| formula | symmetry | system | experimental value | theory | remark | result |
|---|---|---|---|---|---|---|
| LaRhCuZn | R3m | (11-20) surface, 4.3 Å film | - | HSE06 | doubtful: it includes the strain energy of another functional's geometry | surface energy 1.1 J/m² |
| Ti2NbSb | P4/mmm | (110) face, 12.2 Å thick layer | - | r2SCAN | - | surface energy 1.4 J/m² |
| Rb4AuBr3 | Cmmm | Rb_i⁰ defect, 32-site supercell | - | r2SCAN+rVV10 | - | net spin moment of the cell 1 μB; largest spin moment on one atom 0.041 μB |
| AlB2 | P6/mmm | (11-20) face, 6.0 Å thick layer | - | WC | - | work function 4.9 eV |
| RuRhAlSi | F-43m | (110) surface, 10.4 Å film | - | PBEsol | - | surface energy 1.8 J/m² |
| MgPb4Se5 | C2/m | Se_Pb⁰ defect (site 1 of 2), vs. pure elements, 30 atoms/cell | - | SevenNet-0 (machine-learned potential) | doubtful: this method may have relaxed the cell to another structure than the given one | formation energy 1.7 eV |
| Hf4GeSi | I422 | - | - | TPSS | - | density of states within about 0.4 eV of the Fermi level 0.448 states/eV per atom |
| La2CoZnBi | P4/mmm | Au_Zn defect, 1 of 6 replaced | - | PBEsol | - | substitution energy 0.1 eV |
| Ti6SiC2N2 | C2/m | - | - | PET-MAD-S 1.6 (machine-learned potential) | doubtful: the cell and its end members may not have kept one structure | energy of mixing from Ti6C3N2 and Ti6Si3N2 in the C2/m structure 154.9 meV/atom |
| TaSiP | - | (100) thin film, slab thickness of about 8 Å, surface indexed in the ordered cell | - | PBEsol+SOC | - | work function 4.7 eV |
| WFePt2 | I4/mmm | (100) face, 7.5 Å thick layer | - | PBEsol | - | density of states within about 0.2 eV of the Fermi level 0.768 states/eV per atom; spin polarisation near the Fermi level -30.15 %; largest spin moment on one atom 2.601 μB |
| Ca5Ag | C2/m | V_Ca⁰ defect (10-fold site), 36-atom supercell, Ag-rich conditions | - | LDA | doubtful: it includes the strain energy of another functional's geometry | formation energy 1.2 eV |
| ZrIr2 | Fd-3m | - | - | r2SCAN | - | formation energy -0.8 eV per atom |
| Fe2PdNi2 | P4/mbm | - | - | MACE-MPA-0 (machine-learned potential) | - | bulk modulus 164 GPa |
| Sr3Bi2 | R-3c | - | - | HSE06 | - | volume 46 Å³ per atom |
| BaFe2H6 | P6/mmm | (10-11) surface, 12.3 Å film | - | GAM | - | density of states within about 0.2 eV of the Fermi level 0.264 states/eV per atom; spin polarisation near the Fermi level -60.09 %; largest spin moment on one atom 2.998 μB |
| SrCaAg3 | Cmcm | - | - | PBEsol | - | elastic Debye temperature 196.1 K |
| Ba3NiO5 | I4/mcm | S_O defect (next to 6 Ba), 1 of 20 replaced | - | r2SCAN | - | density of states within about 0.4 eV of the Fermi level 0.465 states/eV per atom; spin polarisation near the Fermi level -53.36 %; net spin moment of the cell 16 μB; largest spin moment on one atom 1.993 μB |
| AuAg | Pmma | - | - | rev-vdW-DF2 | - | density of states within about 0.2 eV of the Fermi level 0.279 states/eV per atom; mean Fermi velocity 11.89 10⁵ m/s |
| AlPS3Se | P1 | Hg substituting for Al, 1 in 6 | - | r2SCAN+rVV10 | - | substitution energy 3.5 eV |
| La2PtGa | P2_1/m | (010) face, 13.0 Å thick layer | - | r2SCAN | - | density of states within about 0.2 eV of the Fermi level 0.957 states/eV per atom |
| Rh2PdSb | I4/mmm | Ni substituting for Rh, 1 in 16 | - | HSE06 | - | density of states within about 0.4 eV of the Fermi level 0.587 states/eV per atom |
| Ta2Si3Ge | Amm2 | - | - | SCAN+rVV10 | doubtful: it includes the strain energy of another functional's geometry | formation energy -0.3 eV per atom |
| Mg3Cd5Se8 | Pm | - | - | HSE06 | - | theoretical widest gap near the Fermi level 2.289 eV; theoretical gap between filled and empty levels 2.289 eV |
| Mg6GaAl | P4/mmm | Ge_Al defect, 1 of 4 replaced | - | PET-OMat-S (machine-learned potential) | - | substitution energy -0.3 eV |
| ScCrO4 | I41/amd | Mn substituting for Cr, 1 in 6 | - | r2SCAN+rVV10 | - | density of states within about 0.4 eV of the Fermi level 0.272 states/eV per atom; spin polarisation near the Fermi level 99.45 %; net spin moment of the cell 7 μB; largest spin moment on one atom 1.573 μB |
| CaLaAl2Si2 | P-3m1 | Zr substituting for Ca, 1 in 4 | - | HISS | - | density of states within about 0.4 eV of the Fermi level 0.259 states/eV per atom |
| W3MoC4 | P-6m2 | (11-20) surface, 4.3 Å film | - | rev-vdW-DF2 | - | density of states within about 0.2 eV of the Fermi level 0.756 states/eV per atom |
| Sr2LaRh | R3m | (11-20) face, 10.4 Å thick layer | - | r2SCAN | - | density of states within about 0.2 eV of the Fermi level 0.810 states/eV per atom |
| YNbO4 | P2/c | - | YNbO4 (C2/c): volume = 12.22 Å³/atom (diffraction) | HSE06 | - | volume 12 Å³ per atom |
| CeCoGeH | - | (100) thin film, roughly 10 Å in thickness, outermost Ce sites occupied by Y | - | PBEsol | - | density of states within about 0.2 eV of the Fermi level 0.712 states/eV per atom |
| InGa2Sb3 | Cmc2_1 | (010) face, 11.4 Å thick layer | - | LDA | - | ionization energy 4.6 eV |